Task: estimate the HISS result for InPdPt (C2/m) (applied [010]–[001] shear of +5.4%).
Answer: theoretical band gap 0.00 eV

Q: What does optB88-vdW give for GeHf2 (I4/mcm)?
A: The theoretical band gap is 0.00 eV.
As measured, it has a band gap of 0 eV (metallic, no gap).

Task: estimate the MS1 result for Al3InP4 (I4/mmm).
Answer: theoretical band gap 0.00 eV

Q: What does DFT-HSE06 give for Bi2CaO6Zr (R3) (6 GPa)?
A: The theoretical band gap is 4.22 eV.

Q: What does DFT-HSE06 give for Al2As2Ca (R-3m)?
A: The theoretical band gap is 0.78 eV.

Task: estimate the DFT-PBEsol result for GePb2Sn (P3m1) (-2.4% biaxial strain parallel to (0001)).
Answer: theoretical band gap 0.00 eV

Q: What does DFT-PBEsol give for MgSn2 (C2/c) (same cell size and shape as MgIn2)?
A: The theoretical band gap is 0.00 eV.

Q: What does QSGW give for La2SSeH2 (P-3m1) (on the lattice of Y2SSeH2)?
A: The theoretical band gap is 3.33 eV.

Q: What does DFT-HSE06 give for Cu2S3Zr (C2/m)?
A: The theoretical band gap is 1.52 eV.

Task: estimate the DD-r²SCANH result for Janus SSeSn (uniaxial ε_[11-20] = +3%, ε⊥ = 0).
Answer: theoretical band gap 1.61 eV
As measured, SSeSn (alloy, P-3m1) has a band gap of 1.59 eV (nanostructure, diffuse reflectance).

Q: What does PBEsol+D3 give for AgAu2SrZn2 (P-3m1)?
A: The theoretical band gap is 0.00 eV.

Task: estimate the DFT (LDA) result for Ge2Si3Sn (P3m1) (uniaxial strain ∥ [0001]: -2.4%).
Answer: theoretical band gap 0.00 eV

Task: estimate the r²SCAN+rVV10 result for AgCd2InS4 (I-42m) (at 3 GPa).
Answer: theoretical band gap 1.15 eV

Task: estimate the DFT (LDA) result for wurtzite BN.
Answer: theoretical band gap 4.95 eV
Measurements on BN (hexagonal, P63/mmc) find a band gap of 6.4 eV (approximate).

Q: What does r²SCAN+D3(BJ) give for Se3TeW2 (P-6m2)?
A: The theoretical band gap is 0.88 eV.

Task: estimate the HSE12 result for Ba5In (P4/mmm).
Answer: theoretical band gap 0.00 eV

Q: What does HSEsol give for Ta3Al5 (Fmm2)?
A: The theoretical band gap is 0.00 eV.

Task: estimate the DSH result for Al2AsBP2 (I-4m2) (-0.8% biaxial strain parallel to (001)).
Answer: theoretical band gap 1.55 eV

Q: What does DD-r²SCANH give for BaSrICl3 (R3m)?
A: The theoretical band gap is 7.33 eV.

Q: What does DFT-HSE06 give for Cs2TeCl4Br2 (I4/mmm)?
A: The theoretical band gap is 2.92 eV.

Task: estimate the DFT-HSE06 result for C7Ge5Ti2 (R3m) (+2.4% biaxial strain parallel to (0001)).
Answer: theoretical band gap 1.70 eV

Q: What does DFT-PBEsol give for AuBr2ClRb4 (P2/m)?
A: The theoretical band gap is 3.41 eV.

Task: estimate the PBEsol+SOC result for Ag3V2Zn (P4/mmm) (same cell size and shape as V2Pt3Zn).
Answer: theoretical band gap 0.00 eV

Q: What does GLLB-SC give for BaH2 (Pnma)?
A: The theoretical band gap is 5.73 eV.

Q: What does HSE06+D3(BJ) give for MoS6W2 (Cm) (+2.4% biaxial (001) strain at constant perpendicular cell length)?
A: The theoretical band gap is 1.40 eV.

Q: What does mBJ give for S2SnSr (Cm) (same cell size and shape as SrSnSe2)?
A: The theoretical band gap is 1.42 eV.

Task: estimate the DFT-HSE06 result for zinc-blende InSb (F-43m) (-1% uniaxial strain along [110]) (remark: doubtful: the k-mesh, or the interpolation on it, may be too coarse).
Answer: theoretical band gap 0.32 eV
Measurements on unstrained InSb (F-43m) find a band gap of 0.16 eV.

Q: What does DFT-HSE06 give for AlCaGaS2Se2 (P21) (-1.6% biaxial strain parallel to (010))?
A: The theoretical band gap is 2.27 eV.

Q: What does HISS give for As3GaIn4P2 (Imm2)?
A: The theoretical band gap is 1.27 eV.

Task: estimate the r²SCAN0 result for HgS5Zn4 (I-4) (+1.6% biaxial (001) strain at constant perpendicular cell length).
Answer: theoretical band gap 3.36 eV

Q: What does B1WC give for S6SeSn4Te (R3m)?
A: The theoretical band gap is 1.06 eV.

Task: estimate the DFT-HSE06 result for MoNbTaW (F-43m).
Answer: theoretical band gap 0.00 eV